First-principles data

At the r2SCAN meta-GGA level, LuCu2Si2 (space group I4/mmm) shows a cell parameter a of 3.885 Å and a lattice parameter c of 9.947 Å. When it is measured, a = 3.907, c = 9.995 Å (ThCr2Si2 type, powder, 300 K, X-ray diffraction). At the r2SCAN meta-GGA level, V$_{6}$FeIr (space group Pm$\bar{3}$, cubic) shows a cell parameter a of 4.691 Å. At the r2SCAN meta-GGA level, Cs substituting for Ba in Ba2WInO6 (space group Fm-3m) (1 in 8) shows a cell parameter a of 8.269 Å, an average bond length at the dopant site (12 nearest neighbors) of 3.015 Å and a relative change in mean atomic volume of 0.241 %. According to r2SCAN meta-GGA, Ca2Zn2As3 (space group P-1) has a cell parameter a of 4.174 Å, a unit-cell parameter b of 8.064 Å and a lattice parameter c of 9.626 Å. According to HSE06 hybrid DFT, a Co substitutional on Cu (site 2 of 2) in Cu$_{2}$NiSnO$_{4}$ (space group P2/m, monoclinic) (x_Co = 12.5%) has a cell parameter a of 5.370 Å, a unit-cell parameter b of 3.169 Å, a lattice parameter c of 6.064 Å, an average bond length at the dopant site (2 nearest neighbors) of 1.845 Å and a relative change in mean atomic volume of 0.259 %. According to r2SCAN+D3(BJ), an I substitutional on S (site 4 of 4) in TaS$_{4}$ (space group C2/c, monoclinic) (1 of 32 replaced) has a cell parameter a of 13.04 Å, a unit-cell parameter b of 10.81 Å, a lattice parameter c of 7.032 Å, an average nearest-neighbor distance at the doped site of 2.862 Å and a relative change in mean atomic volume of 2.979 %. At the r2SCAN meta-GGA level, a Ba substitutional on K in K$_{4}$AuCuAs$_{2}$ (space group C2/m, monoclinic) (1 of 16 replaced) shows a cell parameter a of 7.685 Å, a unit-cell parameter b of 9.930 Å, a lattice parameter c of 5.934 Å, an average bond length at the dopant site (15 nearest neighbors) of 3.680 Å and a relative change in mean atomic volume of -0.441 %. According to DFT (PBEsol), a Re substitutional on Mn in MnPd$_{3}$Al$_{4}$ (space group P4/mmm, tetragonal) (1 of 4 replaced) has a cell parameter a of 2.977 Å, a lattice parameter c of 12.42 Å, an average bond length at the dopant site (8 nearest neighbors) of 2.591 Å and a relative change in mean atomic volume of 1.329 %. At the r2SCAN meta-GGA level, MgHg3ZnTe5 (space group Cm) shows a cell parameter a of 7.907 Å, a unit-cell parameter b of 4.566 Å and a lattice parameter c of 18.88 Å. According to r2SCAN meta-GGA, ZnY$_{2}$GeN$_{4}$ (space group Fmm2, orthorhombic) has a cell parameter a of 7.042 Å, a unit-cell parameter b of 7.044 Å, a lattice parameter c of 9.520 Å, a calculated density of 5.230 g/cm^3, an average nearest-neighbor distance ⟨d$_{NN}$⟩ of 2.015 Å and a mean bond length at the Y site for 4-fold coordination of 2.228 Å. At the r2SCAN+D3(BJ) level, ordered Hf$_{0.8}$Zr$_{0.2}$S$_{2}$ (space group P$\bar{3}$m1, trigonal) shows a cell parameter a of 3.637 Å and a lattice parameter c of 29.36 Å. According to r2SCAN meta-GGA, an Os substitutional on Fe in TaRuFeAl (space group F$\bar{4}$3m, cubic) (1 of 8 replaced) has a cell parameter a of 6.043 Å, an average bond length at the dopant site (8 nearest neighbors) of 2.649 Å and a relative change in mean atomic volume of 1.008 %. According to r2SCAN meta-GGA, Sr substituting for Ca in Ca2YCu4Ge4 (space group C2/m) (1 in 6) has a cell parameter a of 7.923 Å, a unit-cell parameter b of 13.93 Å, a lattice parameter c of 4.260 Å, an average bond length at the dopant site (12 nearest neighbors) of 3.092 Å and a relative change in mean atomic volume of 1.323 %. According to r2SCAN meta-GGA, Zr$_{2}$GaN (space group R$\bar{3}$m, rhombohedral) has a cell parameter a of 3.265 Å, a lattice parameter c of 20.88 Å, a calculated density of 6.882 g/cm^3, an average nearest-neighbor distance ⟨d$_{NN}$⟩ of 2.430 Å and a mean bond length at the Ga site for 12-fold coordination of 3.084 Å. At the r2SCAN meta-GGA level, a Co substitutional on Pt in half-Heusler LuPtSb (space group F$\bar{4}$3m, cubic) (1 of 8 replaced) shows a cell parameter a of 6.461 Å, an average bond length at the dopant site (8 nearest neighbors) of 2.715 Å and a relative change in mean atomic volume of -1.441 %. At the r2SCAN meta-GGA level, a Ge substitutional on In (next to 12 Cu, 3 In and 1 Mg) in MgCu$_{8}$In$_{3}$ (space group P3m1, trigonal) (1 of 9 replaced) shows a cell parameter a of 5.024 Å, a lattice parameter c of 7.859 Å, an average bond length at the dopant site (16 nearest neighbors) of 2.923 Å and a relative change in mean atomic volume of -0.595 %. At the HSE06+D3 level, LuInI$_{6}$ (space group C2, monoclinic) shows a cell parameter a of 7.410 Å, a unit-cell parameter b of 12.84 Å, a lattice parameter c of 7.549 Å, a calculated density of 5.133 g/cm^3, an average nearest-neighbor distance ⟨d$_{NN}$⟩ of 2.935 Å and a lattice parameter β (conventional cell) of 108.7 °. According to DFT (PBEsol), Co2CeP2 (space group I4/mmm) has a cell parameter a of 3.835 Å and a lattice parameter c of 9.414 Å. Experiment gives it a = 3.889, c = 9.533 Å (2 K, neutron powder diffraction). At the r2SCAN meta-GGA level, a Zr substitutional on Mg in B4 MgSe (1 of 36 replaced) shows a cell parameter a of 4.234 Å, a lattice parameter c of 6.812 Å, an average bond length at the dopant site (4 nearest neighbors) of 2.707 Å and a relative change in mean atomic volume of 0.516 %. At the r2SCAN meta-GGA level, a Li substitutional on Co in Co$_{2}$AlSi$_{2}$ (space group P$\bar{3}$m1, trigonal) (1 of 12 replaced) shows a cell parameter a of 3.918 Å, a lattice parameter c of 4.582 Å, an average bond length at the dopant site (11 nearest neighbors) of 2.508 Å and a relative change in mean atomic volume of 1.204 %. At the r2SCAN meta-GGA level, a Zn substitutional on Tl (site 1 of 2) in KNaTl$_{2}$O$_{2}$ (space group Cm, monoclinic) (1 of 12 replaced) shows a cell parameter a of 13.02 Å, a unit-cell parameter b of 3.540 Å, a lattice parameter c of 6.050 Å, an average bond length at the dopant site (3 nearest neighbors) of 1.917 Å and a relative change in mean atomic volume of 0.658 %. At the r2SCAN meta-GGA level, a Mn substitutional on Ni in NiGa$_{5}$ (space group I4/mcm, tetragonal) (1 of 4 replaced) shows a cell parameter a of 6.352 Å, a lattice parameter c of 9.411 Å, an average bond length at the dopant site (10 nearest neighbors) of 2.530 Å and a relative change in mean atomic volume of 0.577 %. At the r2SCAN meta-GGA level, a Fe substitutional on Mn in Y$_{2}$MnNi$_{4}$P$_{3}$ (space group P$\bar{4}$m2, tetragonal) (1 of 4 replaced) shows a cell parameter a of 3.864 Å, a lattice parameter c of 9.568 Å, an average bond length at the dopant site (4 nearest neighbors) of 2.294 Å and a relative change in mean atomic volume of -0.505 %. According to r2SCAN meta-GGA, an O substitutional on F in a sheet of TiF (1 of 18 replaced) has a cell parameter a of 2.957 Å, a z$_{max}$ − z$_{min}$ of the atomic positions of 4.582 Å, an average bond length at the dopant site (3 nearest neighbors) of 1.936 Å and a change in the in-plane area per atom of 0.321 %. According to r2SCAN+D3(BJ), a Mo substitutional on W in TaWS$_{2}$Se$_{2}$ (space group P3m1, trigonal) (1 of 4 replaced) has a cell parameter a of 3.311 Å, a lattice parameter c of 12.64 Å, an average bond length at the dopant site (6 nearest neighbors) of 2.487 Å and a relative change in mean atomic volume of -0.001 %. According to r2SCAN meta-GGA, Sr$_{2}$Au$_{2}$PAs (space group P$\bar{6}$m2, hexagonal) has a cell parameter a of 4.421 Å and a lattice parameter c of 8.504 Å. According to DFT (PBEsol), a P substitutional on S (site 2 of 2) in KHS (space group Pmc2$_{1}$, orthorhombic) (1 of 8 replaced) has a cell parameter a of 8.382 Å, a unit-cell parameter b of 4.608 Å, a lattice parameter c of 9.547 Å, an average nearest-neighbor distance at the doped site of 1.449 Å and a relative change in mean atomic volume of 1.925 %. At the r2SCAN meta-GGA level, a Mn substitutional on W in RbWCl$_{6}$ (space group R$\bar{3}$m, rhombohedral) (1 of 4 replaced) shows a cell parameter a of 9.520 Å, a lattice parameter c of 8.591 Å, an average bond length at the dopant site (6 nearest neighbors) of 2.287 Å and a relative change in mean atomic volume of -0.776 %. According to r2SCAN meta-GGA, a W substitutional on Ti (13-fold site) in ordered Zr$_{0.5}$Ti$_{1.5}$Ru (space group P4/mmm, tetragonal) (1 of 12 replaced) has a cell parameter a of 3.089 Å, a lattice parameter c of 10.14 Å, an average bond length at the dopant site (13 nearest neighbors) of 2.917 Å and a relative change in mean atomic volume of -0.147 %. At the r2SCAN meta-GGA level, a Sb substitutional on Pd (site 2 of 3) in vysotskite (PdS) (space group P4$_{2}$/m, tetragonal) (x_Sb = 6.25%) shows a cell parameter a of 6.555 Å, a lattice parameter c of 6.653 Å, an average bond length at the dopant site (4 nearest neighbors) of 2.622 Å and a relative change in mean atomic volume of 2.774 %. At the HSE06 hybrid DFT level, Cs$_{2}$KCrBr$_{6}$ (space group Fm$\bar{3}$m, cubic) shows a cell parameter a of 11.35 Å, a calculated density of 3.801 g/cm^3, an average nearest-neighbor distance ⟨d$_{NN}$⟩ of 2.883 Å and a minimum interatomic distance of 2.518 Å. According to r2SCAN meta-GGA, Na$_{2}$PdH$_{4}$ (space group I4/mmm, tetragonal) has a cell parameter a of 5.272 Å and a lattice parameter c of 6.514 Å.